First-principles data

[DFT-PBEsol] NaLiHgSiSe4 [I-4] (remark: doubtful): mean electronic relative permittivity = 6.507, long-wavelength refractive index (mean over directions) = 2.551
[DFT-PBEsol] VCdO3 [Cmcm, #63]: magnetic moment = 0.20 μB/atom [experiment: VCdO3 (Pnma): net moment = 0.2 μB/atom (roughly, at 2 K, by SQUID magnetometry, on a polycrystal)]
[DFT-PBEsol] KNbTe2 [P63/mmc]: bulk modulus = 48 GPa
[r²SCAN+rVV10] W3SSe5 [P3m1, #156], on the lattice of Zr3SSe5: density of states within about 0.2 eV of the Fermi level = 0.624 states/eV per atom
[WC] Bi2ZrCu2 [P-3m1, #164]: formation energy = -0.09 eV/atom
[PBEsol+DMFT] SnInAgTi [Pmmm, #47]: largest lasting moment of a d shell in the paramagnet = 0.246 μB, largest instantaneous moment of a d shell = 1.717 μB, mass enhancement of the quasiparticles = 1.210
[DFT-PBEsol] NiIrW2 [P4/mmm, #123]: resistivity at 300 K = 11.9 μΩ cm
[HSEsol] GaInCdSe2Te2 [C2, #5], at 1 GPa: volume = 29.3 Å³/atom
[r²SCAN+SOC] MgHg5Se4Te2 [P3m1]: formation energy = -0.42 eV/atom
[rev-vdW-DF2] TiZrHfS6 [Cm, #8], +2.4% uniaxial strain along [010], other dimensions held: computed band gap = 0.51 eV
[DFT-PBEsol] ordered SiS0.5Se1.5 [C2, #5]: electron effective mass = 0.48 m_e
[DFT-PBEsol] TaYN2O [Ima2, #46]: static dielectric constant = 145.5
[DFT (LDA)] BiAgBaSr [F-43m, #216]: volume = 31.9 Å³/atom
[PET-OMAD-S (machine-learned potential)] tin dioxide (SnO2) [Fddd, #70]: elastic Debye temperature = 379.9 K [experiment: SnO2 (P42/mnm): Debye temperature = 570 K]
[r²SCAN+D3(BJ)] tetraarsenic triselenide (As4Se3) [R-3m, #166]: volume = 22.8 Å³/atom
[DFT-r2SCAN] MgB2GeO6 [R-3, #148], +3% biaxial strain in the (11-20) plane: lowest optical phonon at the zone centre (negative if imaginary) = 233.8 cm⁻¹, mean electronic relative permittivity = 3.155, long-wavelength refractive index (mean over directions) = 1.776
[DFT-PBEsol] AlB2N2P [I-4m2, #119], -3% uniaxial strain along [110]: volume = 9.2 Å³/atom
[PET-OMat-S (machine-learned potential)] aluminum antimonide (AlSb) [P63/mmc, #194] (remark: doubtful: it relaxed to a cell whose proportions differ from the given one's by over 8%): lowest optical phonon at the zone centre (negative if imaginary) = 86.60 cm⁻¹
[PET-MAD-S 1.6 (machine-learned potential)] GaBaSiF [P4/nmm, #129] (remark: without LO-TO splitting): highest zone-center phonon = 315 cm-1
[DFT-HSE06] InBa2PO6 [Fm-3m, #225], +2.25% biaxial strain in the (001) plane: computed smallest direct gap = 1.995 eV, energy relative to the unstrained cell = 10.02 meV/atom, mean in-plane stress, positive in tension = 5.566 GPa
[HSE12] δ′-niobium nitride [P63/mmc, #194], -0.8% uniaxial strain along [0001] (remark: without LO-TO splitting): highest zone-center phonon = 716 cm-1
[DD-RSH-CAM] SnTiO4 [Cmmm, #65]: computed smallest direct gap = 4.418 eV
[DFT-PBEsol] Ag2PbSe2 [I4/mmm, #139] (remark: doubtful: the gap is so narrow that the bands may be crossed or inverted): computed band gap = 0.03 eV
[DFT-r2SCAN] GaCoFe2 [F-43m, #216]: density = 8.502 g/cm³, mean distance to the nearest neighbour = 2.480 Å, lattice constant a = 5.726 Å, mean distance from the Fe site to its 8 nearest neighbours = 2.480 Å